{"compound": "4H-GeC", "system": "initialized in the P63mc phase", "method": "r2SCAN+rVV10", "total energy with respect to the R3m structure [meV/atom]": 0.28}
{"compound": "Ge2SiN4", "space_group": "P21/m", "system": "-0.8% biaxial strain in the (010) plane", "method": "PBE0@PBE", "calculated band gap [eV]": 4.85}
{"compound": "ordered W0.5Mo0.5Se2", "space_group": "P-6m2, no. 187", "method": "optB88-vdW", "lowest zone-center optical phonon frequency (negative if imaginary) [cm^-1]": 23.10}
{"compound": "CsAuSe", "space_group": "Cmcm, no. 63", "method": "MACE-MPA-0 (machine-learned potential)", "remark": "doubtful: it relaxed to a cell whose proportions differ from the given one's by over 8%", "cell volume per atom [Å^3/atom]": 38.8, "lab value": "volume = 35.34 Å³/atom (diffraction)"}
{"compound": "ordered CdS0.5Te0.5", "space_group": "P-4m2, no. 115", "system": "+0.5% (110) biaxial strain", "method": "PET-OMat-S (machine-learned potential)", "cell volume per atom [Å^3/atom]": 31.1}
{"compound": "CuIn", "space_group": "R-3m", "method": "r2SCAN meta-GGA", "remark": "doubtful", "mean Fermi velocity ⟨vF⟩ [10⁵ m/s]": 11.37}
{"compound": "CdGe2Te3", "space_group": "P-3m1, no. 164", "method": "GGA-PBE", "formation energy from the elements [eV per atom]": -0.14}
{"compound": "Hf2ZrGeO8", "space_group": "Pmm2, no. 25", "method": "DFT-LDA", "formation energy from the elements [eV per atom]": -3.33}
{"compound": "YInN2", "space_group": "P4/mmm, no. 123", "method": "GGA-PBEsol", "remark": "doubtful", "near-Fermi-level density of states (DOS, window half-width ≈ 0.2 eV) [states/eV per atom]": 0.024}
{"compound": "chalcopyrite MgSiN2", "space_group": "I-42d", "system": "-2.4% biaxial strain in the (001) plane", "method": "r2SCAN meta-GGA", "cell volume per atom [Å^3/atom]": 10.4}
{"compound": "NiSnBr6", "space_group": "R3, no. 146", "method": "rev-vdW-DF2", "formation energy from the elements [eV per atom]": -0.79}
{"compound": "ZnIn5", "space_group": "R32, no. 155", "method": "MACE-MPA-0 (machine-learned potential)", "remark": "without LO-TO splitting", "highest-frequency Γ mode without LO–TO splitting [cm^-1]": 110}